Calculated properties

[revTPSS] PdSnSeS2 (C2/m) (remark: doubtful: it includes the strain energy of another functional's geometry): energy of mixing from PdSnSe3 and PdSnS3 in the C2/m structure = -4.470 meV/atom
[HSE06+D3(BJ)] AuN2Te (P-1): calculated band gap = 1.49 eV
[DFT-r2SCAN] Ca2Al7GaO14 (P1): highest zone-centre vibration of the computed cell = 940.9 cm⁻¹, energy of mixing from CaGa4O7 and CaAl4O7 in the C2/c structure = 0.745 meV/atom
[DFT-r2SCAN] Sc3ZnIn2 (P4/mmm): lattice constant a = 3.402 Å, lattice constant c = 10.88 Å, density = 5.670 g/cm³, mean distance to the nearest neighbour = 2.981 Å, mean distance from In to its 14 nearest neighbours = 3.258 Å
[DFT-HSE06] Rh3Al5 (P4mm), on the lattice of Ag3Al5: calculated band gap = 0.00 eV
[EAM (force field)] W5Mo4 (I4/mmm): volume = 15.8 Å³ per atom
[HISS] TaNb5 (Cmmm) (remark: without LO-TO splitting): top optical phonon = 192 cm⁻¹
[r2SCAN+D3(BJ)] KGeO6I (P312), +2.4% uniaxial strain along [1-100], other dimensions held (remark: without LO-TO splitting): top optical phonon = 714 cm⁻¹
[DFT-HSE06] LuSi2NbO8 (I-4m2): calculated band gap = 4.32 eV
[DFT-HSE06] VNi2Ag (P4/mmm): volume = 12.8 Å³ per atom
[PET-MAD-S 1.6 (machine-learned potential)] Ca2CuInS4 (I-42m): lowest optical phonon at the zone centre (negative if imaginary) = 71.33 cm⁻¹, mean lattice thermal conductivity at 300 K = 2.349 W/(m K), lattice thermal conductivity across the c axis at 300 K = 2.800 W/(m K), lattice thermal conductivity along the c axis at 300 K = 1.446 W/(m K), mean lattice thermal conductivity at 300 K with a single isotope of each element = 2.356 W/(m K)
[DFT-r2SCAN] LaCo2B2 (I4/mmm): resistivity at 300 K = 23.4 μΩ cm [lab value: resistivity 70 μΩ cm (polycrystal, 300 K, DC four-probe)]
[CHGNet 0.3.0 (machine-learned potential)] c-boron phosphide: volume = 11.7 Å³ per atom [lab value: volume 11.77 Å³/atom (diffraction)]
[MACE-MPA-0 (machine-learned potential)] Ta4CN3 (Pm) (remark: without LO-TO splitting): top optical phonon = 626 cm⁻¹
[mBEEF] Cd2Zn5S7 (R3m): calculated band gap = 2.26 eV
[mBEEF] Sc2H2O2SeS (Pm) (remark: doubtful: it includes the strain energy of another functional's geometry): energy of formation = -2.06 eV per atom
[MACE-MPA-0 (machine-learned potential)] ZrSc3Mo6Cr2 (R3m): volume = 17.4 Å³ per atom
[Stillinger-Weber (force field)] Cd4S2SeTe (I-4): bulk modulus = 54 GPa
[DFT-r2SCAN] Mo2Si (P-3m1): calculated band gap = 0.00 eV
[DFT-r2SCAN] WMoPt4 (P4/mmm): energy of formation = -0.32 eV per atom
[PET-OMat-S (machine-learned potential)] CdMg3O4 (R3m): elastic constant C44 = 35.35 GPa, Poisson's ratio (Hill average) = 0.327, longitudinal speed of sound in a polycrystal = 6.436 km/s, transverse speed of sound in a polycrystal = 3.263 km/s, elastic Debye temperature = 458.7 K
[sX-LDA] Zr3TiP2Te4 (Pm), on the lattice of Zr3TiP2Se4: density of states within about 0.2 eV of the Fermi level = 0.344 states/eV per atom
[PBEsol on HSE06 bands + spin-orbit coupling] wurtzite SiGe (P63mc) (remark: doubtful: the k-mesh, or the interpolation on it, may be too coarse): hole mobility at 300 K (mean over directions) = 5395 cm²/(V s), hole mobility at 300 K (in the basal plane) = 6957 cm²/(V s), hole mobility at 300 K (along c) = 2273 cm²/(V s)
[DFT-HSE06] MgGa2GeN4 (I-42m), -1.5% uniaxial strain along [001], other dimensions held: calculated smallest direct gap = 3.525 eV, energy relative to the unstrained cell = 1.995 meV/atom, uniaxial stress, positive in tension = -3.710 GPa
[DFT-HSE06] LaIrSb (P63/mmc), on the lattice of LaNiSb: density of states within about 0.2 eV of the Fermi level = 0.851 states/eV per atom
[DFT-HSE06] RhCd (P213), on the lattice of RhSn: calculated band gap = 0.00 eV
[PET-OMAD-S+D3(BJ) (machine-learned potential)] MgCd4S2Se3 (R3m) (remark: without LO-TO splitting): top optical phonon = 323 cm⁻¹
[LAK] SnGe2Si5 (P-42m), -1% uniaxial strain along [001]: volume = 23.0 Å³ per atom
[SCAN] Pb2TiS3Se3 (P3m1), on the lattice of Sn2TiS3Se3: density of states within about 0.2 eV of the Fermi level = 0.210 states/eV per atom
[DFT-r2SCAN] SrCdOTe (P63mc): density = 5.496 g/cm³, mean distance to the nearest neighbour = 2.396 Å, lattice constant a = 4.292 Å, lattice constant c = 13.02 Å, mean distance from the Cd site to its first shell of neighbours = 2.125 Å
[EAM (force field)] ZrTi2Mo (P4/mmm) (remark: doubtful: it relaxed to a cell whose proportions differ from the given one's by over 8%): volume = 17.8 Å³ per atom
[BEEF-vdW] Y3Ru2In (P4/mmm), -1% biaxial strain in the (110) plane: density of states within about 0.2 eV of the Fermi level = 0.554 states/eV per atom, energy relative to the unstrained cell = 1.943 meV/atom, mean in-plane stress, positive in tension = -1.325 GPa